Computed values

Task: estimate the r2SCAN+rVV10 result for SnGe4 in R-3m.
Answer: average DOS within approximately ±0.2 eV of the Fermi level 0.096 states/eV per atom

Task: estimate the DFT-r2SCAN result for rock-salt GaTe in Fm-3m (+1.5% uniaxial strain along [001], other dimensions held).
Answer: average DOS within approximately ±0.2 eV of the Fermi level 0.406 states/eV per atom, ⟨vF⟩ 11.06 10⁵ m/s, energy relative to the unstrained structure 1.154 meV atom⁻¹ and σ_uniaxial (tensile > 0) 1.169 GPa

Experimentally, unstrained CsCoCl3 (P63/mmc) has an ordered moment of 3.11 μB (single crystal, for Co, neutron diffraction).
Task: estimate the DFT (LDA) result for CsCoCl3 in P63/mmc (+2.25% biaxial strain in the (0001) plane, other dimensions held).
Answer: average DOS within approximately ±0.2 eV of the Fermi level 0.930 states/eV per atom, spin polarization near the Fermi level -99.92 % and largest local spin magnetic moment μ_spin 2.393 μB

Task: estimate the LDA (VWN) result for PdCuMg4Ge2 in P-6m2.
Answer: average DOS within approximately ±0.2 eV of the Fermi level 0.363 states/eV per atom

Task: estimate the mBEEF result for Hf2MoGa2 in P4/mbm.
Answer: average DOS within approximately ±0.2 eV of the Fermi level 0.539 states/eV per atom

Task: estimate the DFT (LDA) result for Ru3ZnSi2 in P4/mmm (at 9 GPa).
Answer: average DOS within approximately ±0.2 eV of the Fermi level 0.610 states/eV per atom

Q: What does DFT-r2SCAN give for PbPtDy in F-43m (lattice parameters set to DyAuPb values)?
A: The average DOS within approximately ±0.2 eV of the Fermi level is 3.189 states/eV per atom, the ⟨vF⟩ is 1.056 10⁵ m/s, the spin polarization near the Fermi level is -72.41 % and the largest local spin magnetic moment μ_spin is 4.742 μB.

Task: estimate the DFT (LDA) result for Ti3Se2Te4 in P-6m2.
Answer: average DOS within approximately ±0.2 eV of the Fermi level 0.639 states/eV per atom

Q: What does BEEF-vdW give for PrCsS2 in R-3m (remark: doubtful: the cells may be in different spin or electronic states, so their differences needn't come from the stated change)?
A: The average DOS within approximately ±0.2 eV of the Fermi level is 1.881 states/eV per atom, the ⟨vF⟩ is 0.405 10⁵ m/s and the largest local spin magnetic moment μ_spin is 1.960 μB.

Q: What does OFR2 give for Cu5Co in C2/m (lattice parameters set to CoNi5 values)?
A: The average DOS within approximately ±0.2 eV of the Fermi level is 0.496 states/eV per atom, the spin polarization near the Fermi level is -34.81 % and the largest local spin magnetic moment μ_spin is 1.379 μB.

Task: estimate the DFT-r2SCAN result for BiAg3Se4 in I-42m (+2.4% (001) biaxial strain, out-of-plane dimension fixed).
Answer: average DOS within approximately ±0.2 eV of the Fermi level 0.564 states/eV per atom, energy relative to the unstrained structure 9.770 meV atom⁻¹ and mean in-plane normal stress in the tension-positive convention 2.189 GPa

Q: What does DFT-PBEsol give for PtMoTa2 in P4/mmm?
A: The average DOS within approximately ±0.2 eV of the Fermi level is 0.829 states/eV per atom and the ⟨vF⟩ is 4.152 10⁵ m/s.

Q: What does DFT-PBEsol give for Pd4Sr2As3 in I-4m2 (under 4 GPa pressure)?
A: The average DOS within approximately ±0.2 eV of the Fermi level is 0.475 states/eV per atom.

Task: estimate the TM result for Ge2SnC2 in Ima2.
Answer: average DOS within approximately ±0.2 eV of the Fermi level 0.375 states/eV per atom

Task: estimate the DFT-r2SCAN result for Mo5Al2C2N in R-3m.
Answer: average DOS within approximately ±0.2 eV of the Fermi level 0.799 states/eV per atom

Task: estimate the BEEF-vdW result for Mn4Sr2Si3Ge in Amm2 (under 4 GPa pressure).
Answer: average DOS within approximately ±0.2 eV of the Fermi level 0.582 states/eV per atom, spin polarization near the Fermi level -30.90 % and largest local spin magnetic moment μ_spin 2.042 μB